OsCsF₆ in #166, +1% uniaxial strain along [1-100], other dimensions held / SevenNet-l3i5 (machine-learned potential) / E(ε) − E(0): 0.213 meV/atom / uniaxial stress (+ tensile, − compressive): 0.336 GPa
HfV3O6 in R-3 / r2SCAN / volume: 11.9 Å^3/atom
BaAgLiSe2 in Cmme / LDA (remark: doubtful) / reciprocal of the direction-averaged inverse hole effective mass: 0.611 m_e
YLiO₂ in #129 / LDA / volume: 11.8 Å^3/atom; vs observed: YLiO2 (P21/c): volume 12.87 Å³/atom (diffraction)